| formula | symmetry | case | method | average volume per atom [Å³/atom] | expt. |
|---|---|---|---|---|---|
| BiSBr | P4/nmm | - | r2SCAN+rVV10 | 30 | BiSBr (Pnma): volume = 26.00 Å³/atom (diffraction) |
| TlVOF4 | P21/c | - | r2SCAN+rVV10 | 15 | - |
| ScZr2N3 | I4/mmm | - | r2SCAN | 12 | - |
| Hg5SbTe4 | #160 | non-spin-polarized | r2SCAN+rVV10 | 34 | - |
| NbMoSi4 | #123 | - | r2SCAN+rVV10 | 14 | - |
| RbCaCl3 | R-3c | - | r2SCAN | 30 | - |
| RhReAs2Te2 | P21 | - | r2SCAN+rVV10 | 20 | - |
| KNO3 (potassium nitrate) | #182 | - | r2SCAN | 17 | KNO3 (R3m): volume = 15.53 Å³/atom (298 K, diffraction) |
| PdCuZn | P4mm | - | r2SCAN | 13 | - |
| CsSrAs | #189 | - | r2SCAN+rVV10 | 37 | - |
| Zr3Ga | #82 | - | r2SCAN | 21 | - |
| LaNi2 | #139 | - | PBE | 19 | LaNi2 (Fd-3m): volume = 16.80 Å³/atom (diffraction) |